Computed values

GGA-PBEsol gives ZrGeO4 (I4_1/amd, tetragonal) an electron band mass of 0.57 m0.
HSE06 hybrid DFT gives VPtGa (Cmcm, orthorhombic) (ε_[010] = -1.5%, uniaxial) a D(E) averaged from about 0.4 eV below to about 0.4 eV above EF of 0.287 states/eV per atom, a maximum local spin moment of 2.227 Bohr magnetons, a strain-induced change in total energy of 2.347 meV per atom and a longitudinal stress in uniaxial tension (+) or compression (−) of -3.450 GPa.
HSE06 hybrid DFT predicts that Ti4InN2S (P-6m2, hexagonal) (+2.4% biaxial strain in (11-20), no Poisson relaxation) has a strain-induced change in total energy of 17.71 meV per atom and a mean in-plane stress (negative in compression) of 8.590 GPa.
MACE-MPA-0 (machine-learned potential) gives CaLaCu2Pb2 (P-3m1, trigonal) a formation enthalpy of -0.35 eV per atom.
HSE06 hybrid DFT predicts that ReTe2Cl12 (P-1, triclinic) has a maximum local spin moment of 2.550 Bohr magnetons.
HSE06 hybrid DFT predicts that Ti3SnC (Pm-3m, cubic) (same cell size and shape as Ti3AlC) has a calculated band-gap energy of 0.00 eV.
HSEsol gives KMnBiCl6 (P312, trigonal) (in the ferromagnetic phase) a maximum local spin moment of 4.570 Bohr magnetons.
r2SCAN+D3(BJ)-ATM+SOC gives BaMg2Si2O7 (C2/c, monoclinic) a V/N of 13.0 A^3/atom. In experiments on it, the volume is 13.19 Å³/atom (diffraction).
r2SCAN+rVV10 predicts that VCrGaC (P6_3mc, hexagonal) has a V/N of 11.3 A^3/atom.
DFT-LDA predicts that CaMg2Pt (Cmcm, orthorhombic) (remark: doubtful: it includes the strain energy of another functional's geometry) has a formation enthalpy of -0.63 eV per atom.
vdW-DF2 predicts that beta-Al2TiO5 (Cmcm, orthorhombic) (ε_[001] = -1%, uniaxial) has an electron band mass of 2.60 m0.
GGA-PBEsol gives ErZrCo2 (Amm2) a mean NN distance of 2.510 Å, a unit-cell parameter a of 3.648 Å, a b-axis lattice constant of 3.638 Å, a c of 10.16 Å and a minimum distance from Co to any other atom of 2.343 Å.